* hexagonal LaCuSb (No. 187): revTPSS (remark: doubtful: it includes the strain energy of another functional's geometry) formation energy -0.79 eV per atom
* tetragonal Al₂Se₂Te (No. 109), uniaxially strained by -3% along [100]: DFT (PBEsol) calculated smallest direct gap 2.235 eV
* tetragonal Y₃Ru₂Cu (No. 123): PET-OMat-S (machine-learned potential) volume 20.2 Å³ per atom
* trigonal AgC₂N₃ (No. 152): r2SCAN meta-GGA lattice constant c 23.85 Å, density 3.365 g/cm³, mean distance to the nearest neighbour 1.334 Å, shortest distance from N to its first shell of neighbours 1.167 Å, longest distance from N to its first shell of neighbours 1.283 Å [experiment: a = 3.601, c = 22.868 Å (single crystal, X-ray diffraction)]
* triclinic ZnCuP₂O₇ (No. 1): HSE06 hybrid DFT net magnetic moment 0.09 μB per atom
* tetragonal GeSi₂ (No. 141), at a pressure of 1 GPa: PET-MAD-S 1.6 (machine-learned potential) volume 20.7 Å³ per atom
* rhombohedral Zr₃ON (No. 155): r2SCAN meta-GGA volume 14.4 Å³ per atom
* trigonal In₂GaN₃ (No. 164), uniaxially strained by +0.75% along [0001]: r2SCAN meta-GGA lowest optical phonon at the zone centre (negative if imaginary) 80.22 cm⁻¹
* rhombohedral ordered Sc₀.₅In₀.₂₅Ga₀.₂₅N (No. 160): r2SCAN+D3(BJ) formation energy -1.16 eV per atom
* trigonal ordered Rb₀.₅Cs₀.₅HgAs (No. 164): r2SCAN meta-GGA volume 33.8 Å³ per atom
* monoclinic Cd₄Hg₂S₃TeSe₂ (No. 8), (001) biaxial strain, ε = -2.4%: Stillinger-Weber (force field) (remark: without LO-TO splitting) highest zone-center phonon frequency 359 cm⁻¹
* hexagonal BaO (No. 194), at a pressure of 2 GPa: r2SCAN meta-GGA (remark: doubtful: two programs disagree under PBEsol) mean lattice thermal conductivity at 300 K 6.564 W/(m K), lattice thermal conductivity across the c axis at 300 K 5.389 W/(m K), lattice thermal conductivity along the c axis at 300 K 8.914 W/(m K), mean lattice thermal conductivity at 300 K with a single isotope of each element 6.580 W/(m K) [experiment: BaO (Fm-3m) at ambient pressure: thermal conductivity 3 W/(m K) (ceramic, 298 K), thermal conductivity 3 W/(m K) (300 K, experimental value quoted from Landolt-Börnstein)]
* orthorhombic CuGeO3 (Pmma), +1% biaxial strain in the (001) plane, other dimensions held: PBEsol+SOC (remark: not the ground state) net magnetic moment 0.19 μB per atom
* trigonal InAl₅AsSb₅ (No. 156): MS1 hole mass (harmonic mean over directions) 0.184 m_e
* tetragonal Hf₂MoAu (No. 123): DFT-LDA volume 17.8 Å³ per atom
* rhombohedral Al₇As₂Sb₅ (No. 160), uniaxially strained by -1% along [112̄0]: PET-OMAD-S (machine-learned potential) energy relative to the unstrained cell 0.656 meV/atom, uniaxial stress, positive in tension -0.775 GPa
* trigonal NbVMo (No. 156): r2SCAN meta-GGA calculated band gap 0.00 eV
* TaV2C (P63/mmc): MACE-MPA-0 (machine-learned potential) elastic constant C11 258.2 GPa, elastic constant C12 299.7 GPa, elastic constant C13 181.5 GPa, elastic constant C33 361.3 GPa, elastic constant C44 14.73 GPa
* tetragonal ScPt₂Cu (No. 139): DFT (PBEsol) elastic constant C13 157.0 GPa, elastic constant C33 253.1 GPa, elastic constant C44 93.08 GPa, Poisson's ratio (Hill average) 0.322, longitudinal speed of sound in a polycrystal 4.578 km/s, transverse speed of sound in a polycrystal 2.345 km/s
* rhombohedral CaGa₂As₂O₇ (No. 155): DFT (PBEsol) mean electronic relative permittivity 3.424, long-wavelength refractive index (mean over directions) 1.850, birefringence (extraordinary less ordinary index) -0.122
* CdZnSe2 (P-4m2), +2% biaxial strain in the (001) plane: DFT (PBEsol) (remark: doubtful) static dielectric constant 12.1
* hexagonal Sc₃NiGa₃Si₂ (No. 189): LAK volume 16.6 Å³ per atom
* trigonal HfTi₂S₅Se (No. 156): r2SCAN+D3(BJ)+SOC volume 20.7 Å³ per atom
* orthorhombic ordered EuRh₂As₀.₅P₁.₅ (No. 38): r2SCAN meta-GGA (remark: without LO-TO splitting) highest zone-center phonon frequency 326 cm⁻¹
* trigonal Ta₂TiSi₂C₅ (No. 156), (112̄0) biaxial strain, ε∥ = -4.5%, ε⊥ = 0: r2SCAN meta-GGA lowest optical phonon at the zone centre (negative if imaginary) 44.91 cm⁻¹
* trigonal BaLaSi₂Ge₂ (No. 164): r2SCAN+D3(BJ) density of states within about 0.2 eV of the Fermi level 0.447 states/eV per atom
* hexagonal RbYS₂ (No. 194), (101̄0) biaxial strain, ε = +0.75%: r2SCAN-L volume 27.2 Å³ per atom [experiment: unstrained RbYS2 (R-3m): volume 26.95 Å³/atom (302 K, diffraction)]
* tetragonal MnFe₂Co₃ (No. 123), (110) biaxial strain, ε = -1.2%: DFT (PBEsol) density of states within about 0.2 eV of the Fermi level 0.592 states/eV per atom, spin polarisation near the Fermi level 14.82 %, largest spin moment on one atom 2.940 μB, energy relative to the unstrained cell 4.745 meV/atom, mean in-plane stress, positive in tension -5.571 GPa
* monoclinic Cs₃RbAuI₂Cl (No. 6): DFT (PBEsol) formation energy -1.36 eV per atom
* pyrochlore Cd₂Sb₂O₇: optPBE-vdW volume 13.0 Å³ per atom
* rhombohedral ordered Cd₀.₈Hg₀.₂S₀.₆Te₀.₄ (No. 160): HSE06 hybrid DFT formation energy -0.56 eV per atom
* MgZrMn4 (F-43m): DFT (PBEsol) Poisson's ratio (Hill average) 0.338, longitudinal speed of sound in a polycrystal 6.424 km/s, transverse speed of sound in a polycrystal 3.182 km/s, elastic Debye temperature 450.1 K